Na5AgF6 (P2/m, monoclinic)
functional: PBE
lattice constant a: 5.837 Å
lattice constant b: 3.344 Å
lattice constant c: 8.300 Å
density: 3.453 g/cm³
mean distance to the nearest neighbour: 2.345 Å
β of the conventional cell: 90.70 °

Pt4S3Se5 (P3m1, trigonal), -1.2% biaxial strain in the (0001) plane
functional: r²SCAN+D3(BJ)
lattice constant a: 3.613 Å
lattice constant c: 21.45 Å
density: 8.707 g/cm³
mean distance to the nearest neighbour: 2.454 Å
shortest distance from Se to its first shell of neighbours: 2.482 Å
longest distance from Se to its first shell of neighbours: 2.492 Å

Ti4Pt3NiGe4 (R3m)
functional: r²SCAN
lattice constant a: 4.154 Å
lattice constant c: 40.73 Å
density: 9.216 g/cm³
mean distance to the nearest neighbour: 2.512 Å

KFe2F7 (Cmmm, orthorhombic)
functional: PBE+U
lattice constant a: 6.367 Å
lattice constant b: 10.60 Å
lattice constant c: 3.927 Å

BaCoP2O7 (P-1)
functional: PBE+U
lattice constant a: 5.370 Å
lattice constant b: 7.555 Å
lattice constant c: 7.661 Å
lab value: a = 5.323 Å (diffraction, on the paper's own axes)

Ni6TiSi2 (P-6, hexagonal), at 9 GPa
functional: PBEsol
lattice constant a: 6.534 Å
lattice constant c: 2.589 Å
density: 7.914 g/cm³
mean distance to the nearest neighbour: 2.330 Å
mean distance from the Ni site to its first shell of neighbours: 2.452 Å

MnFePt2 (Pmmm)
functional: PBE
lattice constant a: 2.778 Å
lattice constant b: 3.695 Å
lattice constant c: 5.548 Å
density: 14.61 g/cm³
mean distance to the nearest neighbour: 2.692 Å
shortest distance from Fe to its first shell of neighbours: 2.688 Å

TaWC2 (R-3m, rhombohedral), +1.6% uniaxial strain along [1-100]
functional: PBEsol
lattice constant a: 3.145 Å
lattice constant c: 15.11 Å
density: 15.12 g/cm³
mean distance to the nearest neighbour: 2.193 Å
shortest distance from W to its first shell of neighbours: 2.187 Å
longest distance from W to its first shell of neighbours: 2.200 Å